First-principles data

We ran DFT-r2SCAN on K2NaLaAs2 (Ibam) and found that its average volume per atom is 34.7 Å^3/atom.
We ran DFT-PBE on strontium nitride bromide (Sr2NBr) (R-3m) and found that its average volume per atom is 25.0 Å^3/atom. In experiments on it, the volume is 24.37 Å³/atom (diffraction).
When LiInCl2 (I4/mcm) is calculated with r2SCAN+rVV10, the average volume per atom is 22.9 Å^3/atom.
When ZrTaNi (Pnma) is calculated with DFT-r2SCAN, the average volume per atom is 17.4 Å^3/atom.
We ran r2SCAN+U on KFePdF6 (Pmmm) and found that its average volume per atom is 15.0 Å^3/atom.
We ran r2SCAN+rVV10 on RbLiAu2Te2 (Cmme) and found that its average volume per atom is 30.2 Å^3/atom.
We ran DFT-r2SCAN on Mn2ReTcO6 (R3) and found that its average volume per atom is 11.0 Å^3/atom.
When Sc8Ru3Rh3Si2 (Pm-3m) is calculated with DFT-r2SCAN, the average volume per atom is 16.7 Å^3/atom.
We ran r2SCANh on Sr2HfTiO6 (C2/m) and found that its average volume per atom is 12.7 Å^3/atom.
We ran DFT-r2SCAN on In2GaF5 (P4/mmm) and found that its average volume per atom is 18.6 Å^3/atom.
When phosphorus oxyfluoride (POF3) (P-3m1) is calculated with r2SCAN+D4, the average volume per atom is 14.3 Å^3/atom.
We ran DFT-r2SCAN on potassium hexafluororuthenate(V) (KRuF6) (R-3m) and found that its average volume per atom is 14.9 Å^3/atom.
We ran DFT-r2SCAN on perovskite barium hafnium sulfide and found that its average volume per atom is 24.6 Å^3/atom.
When LaV2Ru2Be (Cmcm) is calculated with r2SCAN+rVV10, the average volume per atom is 15.8 Å^3/atom.
We ran r2SCAN+U on Be2FeAlO4 (P-3m1) and found that its average volume per atom is 8.5 Å^3/atom.
When KNi5SiAs2 (P4/mmm) is calculated with DFT-r2SCAN, the average volume per atom is 15.3 Å^3/atom.
We ran DFT-r2SCAN on K2NiF4-type Ba2RuO4 (I4/mmm) and found that its average volume per atom is 15.3 Å^3/atom.
We ran DFT-r2SCAN on NaTl2AlF6 (Fm-3m) and found that its average volume per atom is 14.3 Å^3/atom.
We ran DFT-r2SCAN on LiAg2F4 (C2/c) and found that its average volume per atom is 13.8 Å^3/atom.
When KCaBi (P4/nmm) is calculated with r2SCAN+rVV10, the average volume per atom is 40.0 Å^3/atom.
We ran DFT-r2SCAN on Cs2NaRuF6 (Fm-3m) and found that its average volume per atom is 16.8 Å^3/atom.
When Ca3Ni2Ge7 (Cmmm) is calculated with DFT-r2SCAN, the average volume per atom is 18.8 Å^3/atom.
When CsAlF4 (P-62m) is calculated with DFT-r2SCAN, the average volume per atom is 16.0 Å^3/atom. Measurements on it find a volume of 16.12 Å³/atom (diffraction).
We ran r2SCAN+rVV10 on Cs2AuOBr (C222_1) and found that its average volume per atom is 31.3 Å^3/atom.
We ran r2SCAN+rVV10 on Se3I2Br2 (P-1) and found that its average volume per atom is 34.8 Å^3/atom.
When NaV2F6 (P4/n) is calculated with PBE+U, the average volume per atom is 14.1 Å^3/atom.
We ran DFT-r2SCAN on Li2Fe5S8 (P1) and found that its average volume per atom is 20.4 Å^3/atom.
When RhIr3GeSi3 (Pm) (no spin) is calculated with DFT-r2SCAN, the average volume per atom is 14.3 Å^3/atom.
We ran DFT-PBE on KMgSb (P4/nmm) and found that its average volume per atom is 32.6 Å^3/atom. Experiment gives it a volume of 31.65 Å³/atom (diffraction).
When SiNH (Pmn2_1) is calculated with DFT-r2SCAN, the average volume per atom is 11.5 Å^3/atom.
When Cs2MnTe3O12 (R-3m) is calculated with DFT-r2SCAN, the average volume per atom is 14.2 Å^3/atom.
We ran DFT-PBE on copper manganite (CuMn2O4) (Fd-3m) and found that its average volume per atom is 10.0 Å^3/atom. In experiments on it, the volume is 10.25 Å³/atom (diffraction).